{"compound": "Na3Ba3As2Bi", "system": "(10-10) film, ~7 Å thick, indexed on the ordered crystal's axes", "method": "LDA", "E_vac − E_CBM [eV]": 2.35}
{"compound": "Mg2Al3GaS4Se4", "space_group": "P1", "method": "TASK", "electron effective mass [m_e]": 0.85}
{"compound": "NaCl-type PuSb", "measured": "net moment = 0.335 μB/atom (by magnetisation measurements)", "method": "r²SCAN", "net spin moment [μB per atom]": 2.51}
{"compound": "Ti4PdCo", "space_group": "P2/m", "method": "EAM (force field)", "volume per atom [Å3/atom]": 16.4}
{"compound": "Cd3Zn2S5", "space_group": "C2", "method": "HSE06", "a [Å]": 12.67, "b-axis lattice constant [Å]": 5.706, "c lattice constant [Å]": 8.966, "D_calc [g/cm^3]": 4.517, "mean distance to the closest neighbouring atom [Å]": 2.412, "∠(a, c) of the conventional cell [deg]": 134.5}
{"compound": "ScAlTa2O8(100) surface", "space_group": "Cmmm", "system": "9.7 Å thick film", "method": "r²SCAN", "ionization energy [eV]": 6.32}
{"compound": "Hf2Zr2Al3", "space_group": "Cmmm", "system": "neutral missing Zr atom (VZr), calculated in a cell of 28 atoms", "method": "HSE06", "DOS near EF (about ±0.4 eV) [states/eV per atom]": 0.505}
{"compound": "Y4C2Te(11-20) surface", "space_group": "R-3m", "system": "9.2 Å thick film", "method": "HSE06", "remark": "doubtful: it includes the strain energy of another functional's geometry", "surface energy [J/m²]": 1.10}
{"compound": "Mg2Y3(110) surface", "space_group": "P4/mmm", "system": "10.4 Å thick film", "method": "PBEsol", "surface energy [J/m²]": 1.02}
{"compound": "Mg5Zn4Al4", "space_group": "P-1", "system": "neutral Zn-on-Mg antisite defect (ZnMg) (4-fold site), calculated in a cell of 26 atoms", "method": "PBEsol", "DOS near EF (about ±0.4 eV) [states/eV per atom]": 0.389}
{"compound": "La2AgAu3Sn4", "space_group": "P-4m2", "system": "neutral Ag-on-Sn antisite defect (AgSn) (site 2 of 3), 30 atoms per supercell, pure elements as reference", "method": "r2SCAN+SOC", "remark": "doubtful: it includes the strain energy of another functional's geometry", "E_form [eV]": 0.13}
{"compound": "Pb4Sn3S7", "space_group": "Imm2", "system": "neutral missing Pb atom (VPb) (site 3 of 4), 28 atoms per supercell, pure elements as reference", "method": "r2SCAN+rVV10", "E_form [eV]": 1.46}
{"compound": "Ni6GeTe2(100) surface", "space_group": "I4mm", "system": "7.4 Å thick film", "method": "HSE06", "theoretical bandgap [eV]": 0.00}
{"compound": "WMoGeSi3", "space_group": "Cmcm", "method": "HSE06", "remark": "doubtful: it includes the strain energy of another functional's geometry", "E_f [eV atom⁻¹]": -0.34}
{"compound": "Ba6RhSb2", "space_group": "P31m", "system": "neutral missing Ba atom (VBa) (12-fold site), calculated in a cell of 27 atoms", "method": "rev-vdW-DF2", "DOS near EF (about ±0.4 eV) [states/eV per atom]": 0.690}
{"compound": "MnFe2Al3(101) surface", "space_group": "P4/mmm", "system": "5.4 Å thick film", "method": "PBEsol", "surface energy [J/m²]": 2.46}
{"compound": "Nb6TeS", "space_group": "Pm-3", "method": "r²SCAN", "DOS near EF (about ±0.4 eV) [states/eV per atom]": 0.528, "arithmetic mean of the Voigt and Reuss shear moduli [GPa]": 82.53, "E_Hill [GPa]": 213.3, "polycrystalline Poisson's ratio ν (Hill average)": 0.292, "longitudinal acoustic velocity (polycrystalline average) [km/s]": 5.713, "shear sound speed (polycrystalline) [km/s]": 3.094}
{"compound": "beta1-Cu3Al", "space_group": "Fm-3m", "system": "Al-site Pd (PdAl), 1-in-8 replacement", "method": "HSE06", "DOS near EF (about ±0.4 eV) [states/eV per atom]": 0.216}
{"compound": "Ba5InAl5", "space_group": "P-6m2", "system": "neutral C at an interstitial site (C_i), 33 atoms per supercell, pure elements as reference", "method": "r²SCAN", "E_form [eV]": 1.27}
{"compound": "NaAlSnPbO6", "space_group": "R3", "method": "r²SCAN", "hole effective mass mh* harmonically averaged over directions [m_e]": 3.146, "ΔH_mix relative to NaAlPb2O6 (R3) and NaAlSn2O6 (R3) [meV atom⁻¹]": -7.443}
{"compound": "Cs2SrZn2Se4", "space_group": "C2/m", "method": "MACE-MPA-0+D3(BJ) (machine-learned potential)", "B0 [GPa]": 27}
{"compound": "YPtPdIn", "space_group": "P6_3mc", "system": "neutral interstitial Pd (Pd_i), calculated in a cell of 32 atoms", "method": "r²SCAN", "DOS near EF (about ±0.4 eV) [states/eV per atom]": 0.478}
{"compound": "CaLa2AgAu5", "space_group": "Amm2", "method": "HSE06", "DOS near EF (about ±0.4 eV) [states/eV per atom]": 0.516, "ΔH_mix relative to CaLa2Ag6 (P6/mmm) and CaLa2Au6 (P6/mmm) [meV atom⁻¹]": -13.00}
{"compound": "SrSbS2I(010) surface", "space_group": "P2_1/m", "system": "13.1 Å thick film", "method": "HSE06", "E_vac − E_CBM [eV]": 2.90}
{"compound": "BaCa2Br6(11-20) surface", "space_group": "P-31m", "system": "14.7 Å thick film", "method": "WC", "remark": "doubtful: it includes the strain energy of another functional's geometry", "surface energy [J/m²]": 0.22}
{"compound": "AgCd2GaS4", "space_group": "Pmn2_1", "measured": "optical gap = 2.15 eV (orthorhombic, 300 K)", "method": "r2SCAN+rVV10", "theoretical largest Eg near the Fermi energy [eV]": 1.533, "theoretical gap between the highest occupied and lowest unoccupied levels [eV]": 1.533}
{"compound": "BaZnP", "space_group": "C2/m", "system": "(010) surface, 12.5 Å film", "method": "r²SCAN", "ionization energy [eV]": 2.67}
{"compound": "PdCu2Se4", "space_group": "Imma", "system": "neutral missing Se atom (VSe) (next to 2 Cu and 2 Pd), calculated in a cell of 28 atoms", "method": "HSEsol", "DOS near EF (about ±0.4 eV) [states/eV per atom]": 0.415}
{"compound": "Ga4As3Sb", "space_group": "Cm", "system": "Sb-site Te (TeSb) (site 2 of 2), 1-in-6 replacement", "method": "PBEsol", "remark": "doubtful", "substitutional energy [eV]": 0.15}
{"compound": "AgBSe2", "space_group": "P1", "system": "Se-site Br (BrSe) (site 2 of 4), 1-in-16 replacement", "method": "PBEsol", "substitutional energy [eV]": 0.80}
{"compound": "Pt5Cu3", "space_group": "R-3m", "method": "r²SCAN", "a [Å]": 5.441, "c lattice constant [Å]": 13.21, "D_calc [g/cm^3]": 17.16, "mean distance to the closest neighbouring atom [Å]": 2.704, "mean Pt–neighbor distance (12 nearest neighbors) [Å]": 2.712}
{"compound": "Nb5Ni", "system": "(010) film, slab thickness ca. 13 Å, Miller indices {110} in the underlying cubic lattice, Ti substitution at the outermost Nb positions", "method": "PBEsol", "DOS near EF (about ±0.2 eV) [states/eV per atom]": 1.464}